First-principles data

With SCAN, we obtain for ScGaB2N4 [P-42m] (+1.6% uniaxial strain along [110]) an average volume per atom of 9.1 Å³/atom.

With DFT (PBEsol), we obtain for SrCaRu2O6 [I-42m] a total magnetic moment per atom of 0.36 μB/atom.

With HSE06@PBE, we obtain for a sheet of MoS₂ (molybdenum disulfide) a VBM depth below vacuum of 6.04 eV.

Calculations on TaNbO5 [P2/m] with DFT-LDA (remark: doubtful: it includes the strain energy of another functional's geometry) yield a ΔEf of -2.99 eV per atom.

Calculations on beta-germanium nitride [#176] (uniaxially strained by -0.8% along [0001]) with DFT (PBE) yield a mean strain normal to the load axis of 0.159 %.

Calculations on Sr₂RuFeO₆ [#123] with DFT (PBEsol) yield an electronic density of states near the Fermi level (within about 0.2 eV) of 0.453 states/eV per atom, a spin polarisation in the vicinity of the Fermi level of 22.27 % and a largest single-site spin moment (m_max) of 3.100 Bohr magnetons.

With r2SCAN meta-GGA, we obtain for PbAg₂O₂ [#141] a calculated bandgap energy of 1.23 eV.

Calculations on TaV₃C₄ [#221] with MACE-MPA-0 (machine-learned potential) yield a GH of 183.7 GPa, an E_VRH of 463.4 GPa, an elastic stiffness c11 of 674.6 GPa, an elastic stiffness c12 of 148.4 GPa and an elastic stiffness c44 of 143.9 GPa.

With DFT (PBE), we obtain for L10 iron platinum (10 GPa) a total magnetic moment per atom of 1.61 μB/atom. Experiment gives FePt (P4/mmm) at ambient pressure a net moment of 1.7 μB/atom.

With PBE0@PBE, we obtain for ordered Mg₀.₅Zn₀.₅SiO₃ [#8] a calculated min. direct gap of 6.392 eV.

Calculations on wurtzite silicon carbide with revPBE yield an average volume per atom of 10.7 Å³/atom. Experiment gives it a volume of 10.34 Å³/atom (diffraction).

Calculations on CuAu-ordered In₀.₅Ga₀.₅P (-1.5% isotropic strain within the (001) plane) with PET-OMat-S (machine-learned potential) yield an average volume per atom of 23.2 Å³/atom.

Calculations on ZnS (zinc sulfide) [#194] with PW91 (remark: doubtful: it includes the strain energy of another functional's geometry) yield a ΔE (vs. P3m1 phase) of 342.5 meV per atom.

Calculations on ZnSiAsSb [R3m] with SevenNet-l3i5 (machine-learned potential) yield an average volume per atom of 25.2 Å³/atom.

With r2SCAN meta-GGA, we obtain for YSc₂N₃ [#164] (remark: doubtful) a mean electronic dielectric constant ε∞ of 10.18 and a directionally averaged long-wavelength refractive index of 3.191.

Calculations on LiAuO₂ [#15] with LAK yield a CBM effective mass of 0.96 m_0.

With DFT (PBEsol), we obtain for Ni2In-type Mn₂Sn [#194] (remark: doubtful) an electronic density of states near the Fermi level (within about 0.2 eV) of 0.746 states/eV per atom and a ħω_p,ab of 4.124 eV.

With rev-vdW-DF2, we obtain for ordered W₀.₂₅Mo₀.₇₅Se₂ [#25] a ΔEf of -0.65 eV per atom.

With vdW-DF-cx, we obtain for Rb₂Ni₃S₄ [#69] (uniaxially strained by -0.75% along [010]) an average volume per atom of 21.0 Å³/atom.

Calculations on TaPbSe2 [P-6m2] (at 1 GPa) with revPBE yield a calculated bandgap energy of 0.00 eV. In experiments on TaPbSe2 (P-6m2) at ambient pressure, the band gap is 0 eV (a metal, no gap).

With TASK, we obtain for ordered ZnTe₀.₂₅Se₀.₇₅ [#215] a calculated bandgap energy of 2.53 eV.

With DFT (PBEsol), we obtain for Ag₄In [#187] an average volume per atom of 17.9 Å³/atom.

With DFT-LDA, we obtain for Sc₂YAlO₆ [#187] (remark: doubtful: it includes the strain energy of another functional's geometry) a ΔEf of -3.56 eV per atom.

With r2SCAN meta-GGA, we obtain for TaNiSi [#216] an electronic density of states near the Fermi level (within about 0.2 eV) of 0.667 states/eV per atom and an average Fermi velocity of 4.117 10⁵ m/s.